First-principles data

With DFT (PBE), we obtain for CdZn2S2Te (space group P3m1) (remark: doubtful: the gap is so narrow that the bands may be inverted) a harmonic average of the effective mass of holes over crystal directions of 0.191 m0.
With DFT (PBEsol), we obtain for Zn2TeS (space group P-4m2) a G_Hill of 27.91 GPa, a Hill Young's modulus E_H of 72.81 GPa, an ω_max(Γ) of the simulation cell of 272.6 1/cm, an energy of mixing ΔE_mix (reference states: ZnTe and ZnS, both in space group F-43m) of 63.08 meV/atom, a ν_VRH of 0.304 and a longitudinal sound velocity v_l (polycrystalline) of 4.384 km s⁻¹.
With PBEsol+SOC, we obtain for tungsten niobium carbide (WNbC2) (space group P-6m2) a mean atomic volume of 10.8 Å3/atom.
Calculations on yttrium thallium telluride (YTlTe2) (space group R-3m) with DFT (PBEsol) (remark: without LO-TO splitting) yield a maximum zone-center phonon frequency (no LO-TO splitting) of 175 1/cm.
Calculations on Na2HgO2 (space group I4/mmm) (-3% biaxial strain in the (001) plane) with PBE+D3 yield an elastic strain energy of 7.410 meV/atom and a mean in-plane stress (negative in compression) of -2.764 GPa.
With r2SCAN meta-GGA, we obtain for ZrGa3 intermetallic (space group I4/mmm) a ρλ figure of merit for basal-plane transport of 14.97 10⁻¹⁶ Ω m² and a bulk resistivity × MFP, c direction of 16.51 10⁻¹⁶ Ω m².
With DFT (PBE), we obtain for potassium sodium oxide (K7NaO4) (space group P-43m) an electron effective mass of 0.39 m0.
Calculations on zincite (ZnO) (+0.75% biaxial strain in the (0001) plane) with DFT (PBEsol) yield an electron effective mass of 0.14 m0. In the lab, unstrained ZnO (wurtzite, P63mc) shows an electron mass of 0.28 m_e (isotropic).
With DFT (PBE), we obtain for BaSi2 (space group P-3m1) (on the lattice of CaSi2) a density of states within about 0.2 eV of the Fermi energy of 0.354 states/eV per atom and a ⟨v_F⟩ of 5.984 10⁵ m/s.
Calculations on rubidium calcium antimonide (RbCaSb) (space group P4/nmm) with PET-MAD-S 1.6 (machine-learned potential) yield a mean atomic volume of 40.8 Å3/atom.
Calculations on O3-NaScO2 (space group R-3m) (+2% biaxial strain in the (0001) plane) with DFT (PBEsol) (remark: doubtful) yield a κ_L,c(300 K) of 4.546 W/(m K).
With GW (G₀W₀@PBE), we obtain for 2H-ZnS (started as wurtzite) a calculated bandgap energy of 3.44 eV. Measurements on it find a band gap of 3.87 eV.
With WC, we obtain for KO3Br (space group R3m) (+3.6% biaxial strain in the (0001) plane, other dimensions held) a calculated direct band gap of 3.910 eV.
Calculations on LaYO3 (space group P3m1) with PET-OMAD-S (machine-learned potential) (remark: without LO-TO splitting) yield a maximum zone-center phonon frequency (no LO-TO splitting) of 444 1/cm.
With vdW-DF-cx, we obtain for delafossite AgInO2 (-0.5% biaxial strain in the (0001) plane) a calculated direct band gap of 1.085 eV. In experiments on unstrained AgInO2 (3-layer polytype, R-3m), the smallest direct gap is 3.0 eV (powder, diffuse reflectance).
Calculations on A15 V3Ge with DFT (PBEsol) yield a mean atomic volume of 13.0 Å3/atom. When V3Ge (Pm-3n) is measured, the volume is 13.69 Å³/atom (diffraction).
With DFT (PBEsol), we obtain for AgZn (space group Fd-3m) (remark: without LO-TO splitting) a maximum zone-center phonon frequency (no LO-TO splitting) of 166 1/cm.
With PET-OMAD-S (machine-learned potential), we obtain for zirconium iridium silicide (ZrIrSi3) (space group I4mm) a ΔH_f of -0.62 eV atom⁻¹.
Calculations on Ga2AlNAs2 (space group I-4m2) (+2% biaxial strain in the (001) plane) with DFT (PBEsol) (remark: doubtful: the gap is so narrow that the bands may be crossed or inverted) yield a calculated direct band gap of 0.109 eV.
With SevenNet-0 (machine-learned potential), we obtain for TaHfC2 (space group P-3m1) an elastic stiffness coefficient c44 of 103.2 GPa, a ν_VRH of 0.280, a longitudinal sound velocity v_l (polycrystalline) of 5.720 km s⁻¹, a speed of sound (shear waves, polycrystal) of 3.161 km s⁻¹ and a Debye characteristic temperature from elastic data of 454.1 K.
Calculations on titanium tantalum silicide (TiTaSi2) (space group P4/mmm) with DFT (PBEsol) yield a density of states within about 0.2 eV of the Fermi energy of 0.638 states/eV per atom, a polarization-averaged intraband plasma energy of 6.220 eV, a bare in-plane plasma frequency ω_p,ab of 6.342 eV, a Drude plasma frequency for light polarized along c of 5.969 eV, an orientationally averaged ρλ figure of merit of 8.189 10⁻¹⁶ Ω m² and a ρλ figure of merit for basal-plane transport of 8.078 10⁻¹⁶ Ω m².
Calculations on Ge3Si (space group P3m1) (-3% biaxial strain in the (0001) plane) with r2SCAN meta-GGA yield a (0001) out-of-plane strain of 0.847 %.
With PET-OMat-S (machine-learned potential), we obtain for β-SrBr2 a mean atomic volume of 34.6 Å3/atom. In the lab, SrBr2 (P4/n) shows a volume of 32.08 Å³/atom (diffraction).
Calculations on cadmium selenide (CdSe) (space group P63/mmc) with DFT (PBE) yield a mean atomic volume of 23.8 Å3/atom. Experiment gives CdSe (P63mc) a volume of 28.05 Å³/atom (diffraction).